Hf5Ru4Ni in P4/mmm by r²SCAN → energy of formation -0.7 eV per atom
Co6PdNi in P3m1 by SevenNet-0 (machine-learned potential) → energy of formation 0.1 eV per atom
Cd5PbS6 in C2/m by PBEsol → energy of formation -0.6 eV per atom
Rb4Mg2IClBr6 in C2/m by HSE06 → energy of formation -1.8 eV per atom
BaMgZn2Ga2 in P-3m1 by HSE06 (remark: doubtful: it includes the strain energy of another functional's geometry) → energy of formation -0.3 eV per atom
TaNbVW9 in Imm2 by r²SCAN → energy of formation -0.1 eV per atom
BaSb2P in C2/m by PET-OMAD-S (machine-learned potential) → energy of formation -0.5 eV per atom
La2NiCuGe2 in P-6m2 by r²SCAN → energy of formation -0.7 eV per atom
Mg6Si2SO in C2/m by vdW-DF2 (remark: doubtful: it relaxed to a cell whose proportions differ from the given one's by over 8%) → energy of formation -0.8 eV per atom
TlCdFBr2 in P21/m by r²SCAN+rVV10 → energy of formation -1.5 eV per atom
BaPbI in R-3m, sheet, 1 layer by rev-vdW-DF2 → energy of formation -1.2 eV per atom
Mo2VO6 in P42/mnm by PBEsol (remark: doubtful) → energy of formation -2.1 eV per atom
LuSc3Ge4 in Cm by PBEsol → energy of formation -0.9 eV per atom
Eu2O2S in P-3m1 by HSE06 (remark: doubtful: it includes the strain energy of another functional's geometry) → energy of formation -2.7 eV per atom
Sr2Au2Sb in Immm by HSE06 (remark: doubtful: it includes the strain energy of another functional's geometry) → energy of formation -0.8 eV per atom
SrRhNiGa2 in I-4m2 by HSE06 (remark: doubtful: it includes the strain energy of another functional's geometry) → energy of formation -0.6 eV per atom
CsK2HSe2O8 in Cm by HSE06 → energy of formation -1.3 eV per atom
HfTiO4 in I41md by LDA (remark: doubtful: it includes the strain energy of another functional's geometry) → energy of formation -3.6 eV per atom [measured: HfTiO4 (orthorhombic alpha-PbO2 type, disordered, Pbcn): formation enthalpy = -2034 kJ/mol (powder, 298 K, oxide-melt solution calorimetry with tabulated oxide enthalpies)]
Pt3Cu4 in R3 by r²SCAN+SOC (remark: doubtful: it includes the strain energy of another functional's geometry) → energy of formation -0.1 eV per atom
ordered Mg0.5Hg0.5S in Pmn21 by PBEsol → energy of formation -0.8 eV per atom
Zr3VIn2C2 in P3m1 by PBEsol → energy of formation -0.6 eV per atom
CeSb in Fm-3m by HSE06 (remark: doubtful: it includes the strain energy of another functional's geometry) → energy of formation -1.8 eV per atom [measured: formation enthalpy = -252 kJ/mol (calorimetry)]
Ba4Sr8MgIn3 in I4mm by HSE06 (remark: doubtful: it includes the strain energy of another functional's geometry) → energy of formation -0.2 eV per atom
Zr2Cu3Al in Fmmm by AM05 (remark: doubtful: it includes the strain energy of another functional's geometry) → energy of formation -0.2 eV per atom
CaLaZnIn in F-43m by LDA (remark: doubtful: it includes the strain energy of another functional's geometry) → energy of formation -0.4 eV per atom
Zn2GeO4 (zinc germanate) in I-42d by SevenNet-0 (machine-learned potential) → energy of formation -1.6 eV per atom
CdZn2STe2 in Imm2 by PET-OMAD-S (machine-learned potential) → energy of formation -0.5 eV per atom
InTaO3 in C2/m by r²SCAN → energy of formation -2.4 eV per atom
Pd3Au2Al in Cmmm by optB88-vdW (remark: doubtful: it includes the strain energy of another functional's geometry) → energy of formation -0.4 eV per atom
LaAuCu2 in R3m by PBEsol → energy of formation -0.3 eV per atom
Ta5Ru6Pt in Immm by HSE06 (remark: doubtful: it includes the strain energy of another functional's geometry) → energy of formation -0.6 eV per atom
ordered PuAs0.25P0.75 in Pm-3m by PBEsol → energy of formation -1.3 eV per atom